Calculated properties

Pb$_{2}$ZrTiO$_{6}$ (lead zirconate titanate 50/50) [#25] by rVV10+U => arithmetic mean of the Voigt and Reuss shear moduli 33.39 GPa, modulus of elasticity (Hill average) 90.60 GPa, Poisson's ratio ν$_{H}$ in the Hill approximation 0.356, polycrystalline P-wave velocity 4.440 km/s, transverse acoustic velocity v$_{T}$ in polycrystalline form 2.097 km/s [measured: PbZr0.5Ti0.5O3 (alloy): shear modulus = 30 GPa (ceramic, sample possibly porous)]
HfSnS$_{4}$ [#164] by PET-OMat-S+D3(BJ) (machine-learned potential) => arithmetic mean of the Voigt and Reuss shear moduli 26.39 GPa, modulus of elasticity (Hill average) 65.25 GPa, elastic modulus C$_{11}$ 142.0 GPa, elastic modulus C$_{12}$ 37.50 GPa, elastic modulus C$_{13}$ 10.76 GPa, elastic modulus C$_{33}$ 42.02 GPa
cubic lead titanium oxide, Pmmm initial structure by PBE => arithmetic mean of the Voigt and Reuss shear moduli 90.99 GPa, modulus of elasticity (Hill average) 232.1 GPa, energy per atom referenced to the P4mm structure 41.11 meV per atom, Poisson's ratio ν$_{H}$ in the Hill approximation 0.276, polycrystalline P-wave velocity 6.041 km/s [measured: PbTiO3 (P4mm): Young's modulus = 81 GPa (298 K); PbTiO3 (tetragonal perovskite, P4mm): Poisson's ratio = 0.2]
TaWB$_{2}$ [#166] by PET-OMAD-S (machine-learned potential) => arithmetic mean of the Voigt and Reuss shear moduli 144.6 GPa, modulus of elasticity (Hill average) 366.1 GPa, elastic modulus C$_{11}$ 446.5 GPa, elastic modulus C$_{12}$ 152.3 GPa, elastic modulus C$_{13}$ 186.6 GPa, elastic modulus C$_{33}$ 403.7 GPa
TlCaF3 [Pm-3m] by LDA => arithmetic mean of the Voigt and Reuss shear moduli 27.50 GPa, modulus of elasticity (Hill average) 72.77 GPa, elastic modulus C$_{11}$ 144.8 GPa, elastic modulus C$_{12}$ 30.46 GPa, elastic modulus C$_{44}$ 16.02 GPa
CaLiNiP2 [I-4m2] by MACE-MPA-0 (machine-learned potential) => arithmetic mean of the Voigt and Reuss shear moduli 57.30 GPa, modulus of elasticity (Hill average) 139.0 GPa, elastic modulus C$_{11}$ 167.6 GPa, elastic modulus C$_{12}$ 19.50 GPa, elastic modulus C$_{13}$ 48.52 GPa, elastic modulus C$_{33}$ 160.0 GPa
GaP [R-3m] by GFN1-xTB (tight binding) => arithmetic mean of the Voigt and Reuss shear moduli 33.34 GPa, modulus of elasticity (Hill average) 84.22 GPa, relative energy vs. the sphalerite-type polymorph 150.9 meV per atom, Poisson's ratio ν$_{H}$ in the Hill approximation 0.263, empirically predicted hardness H$_{V}$ 5.034 GPa, polycrystalline P-wave velocity 5.405 km/s [measured: GaP (F-43m): Young's modulus = 140 GPa, Poisson's ratio = 0.31 (single crystal), longitudinal speed of sound = 6.32 km/s (298 K); GaP (zincblende, F-43m): shear modulus = 58 GPa (isotropic polycrystal average), Knoop hardness = 964 kgf/mm²]
Li2AsBiO6 [R3] by MACE-MPA-0 (machine-learned potential) => arithmetic mean of the Voigt and Reuss shear moduli 24.18 GPa, modulus of elasticity (Hill average) 64.53 GPa, elastic modulus C$_{11}$ 192.9 GPa, elastic modulus C$_{12}$ 91.36 GPa, elastic modulus C$_{13}$ 7.20 GPa, elastic modulus C$_{33}$ 80.27 GPa
TiHf2NbS8 [Cmm2] by MACE-MPA-0 (machine-learned potential) => arithmetic mean of the Voigt and Reuss shear moduli 30.97 GPa, modulus of elasticity (Hill average) 82.70 GPa, Poisson's ratio ν$_{H}$ in the Hill approximation 0.335, polycrystalline P-wave velocity 5.059 km/s, transverse acoustic velocity v$_{T}$ in polycrystalline form 2.519 km/s, Debye temperature Θ$_{D}$ from the average sound velocity 303.2 K
layered LiCoO2 [R-3m] by MACE-MPA-0 (machine-learned potential) => arithmetic mean of the Voigt and Reuss shear moduli 62.14 GPa, modulus of elasticity (Hill average) 163.2 GPa, elastic modulus C$_{11}$ 290.7 GPa, elastic modulus C$_{12}$ 114.5 GPa, elastic modulus C$_{13}$ 70.52 GPa, elastic modulus C$_{33}$ 236.0 GPa [measured: shear modulus = 80 GPa (pulse-echo ultrasound), Young's modulus = 191 GPa (nanoindentation)]
IrNi$_{2}$Cu$_{2}$ [#166] by PET-OMat-S (machine-learned potential) => arithmetic mean of the Voigt and Reuss shear moduli 88.25 GPa, modulus of elasticity (Hill average) 229.5 GPa, elastic modulus C$_{11}$ 346.2 GPa, elastic modulus C$_{12}$ 134.2 GPa, elastic modulus C$_{13}$ 112.7 GPa, elastic modulus C$_{33}$ 317.8 GPa
ordered Sn$_{0.5}$Ge$_{0.5}$ [#186] by GFN1-xTB (tight binding) => arithmetic mean of the Voigt and Reuss shear moduli 23.98 GPa, modulus of elasticity (Hill average) 64.05 GPa, elastic modulus C$_{11}$ 99.28 GPa, elastic modulus C$_{12}$ 50.73 GPa, elastic modulus C$_{13}$ 42.09 GPa, elastic modulus C$_{33}$ 116.8 GPa
TaSbO5 [Cmmm] by SevenNet-l3i5 (machine-learned potential) => arithmetic mean of the Voigt and Reuss shear moduli 73.23 GPa, modulus of elasticity (Hill average) 194.1 GPa, highest Γ-point phonon frequency of the simulation cell 940.6 cm^-1, energy difference ΔE with respect to the Cmcm ordered configuration 5.447 meV per atom, Poisson's ratio ν$_{H}$ in the Hill approximation 0.325, polycrystalline P-wave velocity 6.628 km/s
NiPd [#99] by MEAM (force field) => arithmetic mean of the Voigt and Reuss shear moduli 65.81 GPa, modulus of elasticity (Hill average) 176.8 GPa, highest Γ-point phonon frequency of the simulation cell 266.4 cm^-1, energy per atom referenced to the P4/mmm-ordered phase with 22% unlike pairs -8.989 meV per atom, Poisson's ratio ν$_{H}$ in the Hill approximation 0.343, polycrystalline P-wave velocity 5.114 km/s
ordered CdSe$_{0.5}$Te$_{0.5}$ [#156] by SevenNet-l3i5 (machine-learned potential) => arithmetic mean of the Voigt and Reuss shear moduli 11.97 GPa, modulus of elasticity (Hill average) 32.42 GPa, elastic modulus C$_{11}$ 53.56 GPa, elastic modulus C$_{12}$ 32.05 GPa, elastic modulus C$_{13}$ 24.80 GPa, elastic modulus C$_{33}$ 62.70 GPa
MgZn5O6 [R3] by rigid-ion Morse (force field) => arithmetic mean of the Voigt and Reuss shear moduli 37.44 GPa, modulus of elasticity (Hill average) 103.4 GPa, elastic modulus C$_{11}$ 205.3 GPa, elastic modulus C$_{12}$ 135.5 GPa, elastic modulus C$_{13}$ 117.7 GPa, elastic modulus C$_{33}$ 166.7 GPa
Hf$_{2}$V$_{3}$N$_{5}$ [#166] by MACE-MPA-0 (machine-learned potential) => arithmetic mean of the Voigt and Reuss shear moduli 119.3 GPa, modulus of elasticity (Hill average) 309.1 GPa, elastic modulus C$_{11}$ 387.5 GPa, elastic modulus C$_{12}$ 167.8 GPa, elastic modulus C$_{13}$ 185.9 GPa, elastic modulus C$_{33}$ 424.6 GPa
Fe$_{3}$AlO$_{6}$ [#146] by SevenNet-l3i5 (machine-learned potential) => arithmetic mean of the Voigt and Reuss shear moduli 88.73 GPa, modulus of elasticity (Hill average) 214.7 GPa, elastic modulus C$_{11}$ 248.0 GPa, elastic modulus C$_{12}$ 68.88 GPa, elastic modulus C$_{13}$ 56.07 GPa, elastic modulus C$_{33}$ 252.4 GPa
SrSn3Te4 [Pm-3m] by SevenNet-0 (machine-learned potential) => arithmetic mean of the Voigt and Reuss shear moduli 18.83 GPa, modulus of elasticity (Hill average) 48.41 GPa, elastic modulus C$_{11}$ 93.98 GPa, elastic modulus C$_{12}$ 9.45 GPa, elastic modulus C$_{44}$ 10.19 GPa, Poisson's ratio ν$_{H}$ in the Hill approximation 0.285
Al$_{5}$GaSb$_{6}$ [#157] by PET-MAD-S 1.6 (machine-learned potential) => arithmetic mean of the Voigt and Reuss shear moduli 27.78 GPa, modulus of elasticity (Hill average) 70.60 GPa, elastic modulus C$_{11}$ 93.13 GPa, elastic modulus C$_{12}$ 36.19 GPa, elastic modulus C$_{13}$ 24.01 GPa, elastic modulus C$_{33}$ 106.8 GPa
fcc zirconium by MACE-MPA-0 (machine-learned potential) => arithmetic mean of the Voigt and Reuss shear moduli 19.95 GPa, modulus of elasticity (Hill average) 55.41 GPa, elastic modulus C$_{11}$ 91.10 GPa, elastic modulus C$_{12}$ 78.93 GPa, elastic modulus C$_{44}$ 41.64 GPa, Poisson's ratio ν$_{H}$ in the Hill approximation 0.389 [measured: Zr (P63/mmc): Young's modulus = 96.5 GPa (298 K), Poisson's ratio = 0.35 (298 K, grade 702, commercial purity); Zr (hcp, P63/mmc): shear modulus = 35 GPa]
ZrPtGe [#216] by PET-OMat-S+D3(BJ) (machine-learned potential) => arithmetic mean of the Voigt and Reuss shear moduli 61.77 GPa, modulus of elasticity (Hill average) 164.8 GPa, elastic modulus C$_{11}$ 227.0 GPa, elastic modulus C$_{12}$ 135.3 GPa, elastic modulus C$_{44}$ 75.42 GPa, Poisson's ratio ν$_{H}$ in the Hill approximation 0.334
Ti$_{2}$AlN$_{3}$ [#164] by PET-OMat-S (machine-learned potential) => arithmetic mean of the Voigt and Reuss shear moduli 176.3 GPa, modulus of elasticity (Hill average) 431.3 GPa, elastic modulus C$_{11}$ 490.4 GPa, elastic modulus C$_{12}$ 154.4 GPa, elastic modulus C$_{13}$ 130.1 GPa, elastic modulus C$_{33}$ 530.3 GPa
KSrCl3 [P4/mbm] by PBE => arithmetic mean of the Voigt and Reuss shear moduli 8.84 GPa, modulus of elasticity (Hill average) 23.21 GPa, elastic modulus C$_{11}$ 26.76 GPa, elastic modulus C$_{12}$ 20.03 GPa, elastic modulus C$_{13}$ 9.52 GPa